{"formula": "AuSbF6", "sg": "P-1", "xc": "r2SCAN+rVV10", "G [GPa]": 8, "E-modulus [GPa]": 22}
{"formula": "YNiSb2", "sg": "P4/nmm", "xc": "r2SCAN+U", "mean atomic volume [Å^3/atom]": 22.3}
{"formula": "MoBAs", "sg": "Pmma", "xc": "r²SCAN", "net magnetic moment μ [μB/atom]": 0.00}
{"formula": "PbSn2O6", "sg": "P42/mnm", "case": "(110) surface", "xc": "r²SCAN", "VBM depth below vacuum [eV]": 7.55}
{"formula": "Ac2Ti3O9", "sg": "P-3m1", "xc": "r²SCAN", "net magnetic moment μ [μB/atom]": 0.00}
{"formula": "Li2Ag8Pb5Mg5S20", "sg": "I-4", "xc": "r2SCAN+rVV10", "bulk modulus [GPa]": 70}
{"formula": "CuHgZnAlTe4", "sg": "Pc", "case": "interstitial H", "xc": "the study of a defect (r2SCAN+rVV10, against HSE06's band edges)", "defect formation energy at mid-gap under the most favorable growth conditions [eV]": 1.72}
{"formula": "PtIr2O6", "sg": "P42/mnm", "xc": "r²SCAN", "mean atomic volume [Å^3/atom]": 10.7}
{"formula": "rutile SnO2", "sg": "P4_2/mnm", "xc": "r2SCAN+rVV10", "bulk modulus [GPa]": 213, "measured": "bulk modulus = 212.3 GPa (single crystal, 298 K, ultrasonic pulse superposition)"}
{"formula": "Li2ZnSnS4", "sg": "C2/m", "xc": "r2SCAN+rVV10", "mass density [g cm⁻³]": 3.11, "cohesive energy of the solid [eV atom⁻¹]": 3.52, "measured": "Li2ZnSnS4 (phase not stated): density = 3.173 g/cm³ (calculated from X-ray cell)"}
{"formula": "AuSeO3", "sg": "P-1", "xc": "optB86b-vdW", "mass density [g cm⁻³]": 6.87, "decomposition energy ΔEd (compound minus competing phases) [meV/atom]": 34}
{"formula": "Cu2O(010) surface", "sg": "Ima2", "xc": "r2SCAN+U+rVV10", "γ_surf [J/m2]": 1.54}
{"formula": "D022 TiAl3", "xc": "r²SCAN", "ΔHf [eV atom⁻¹]": -0.43, "measured": "formation enthalpy = -0.369 eV/atom"}
{"formula": "LuYCl6", "sg": "R-3", "xc": "r²SCAN", "mean atomic volume [Å^3/atom]": 27.7}
{"formula": "KGd2H2S2", "sg": "P6_3/mmc", "xc": "r²SCAN", "G [GPa]": 33, "E-modulus [GPa]": 82}
{"formula": "WMoTeSe3", "sg": "P3m1", "xc": "HSE", "ΔHf [eV atom⁻¹]": -0.54}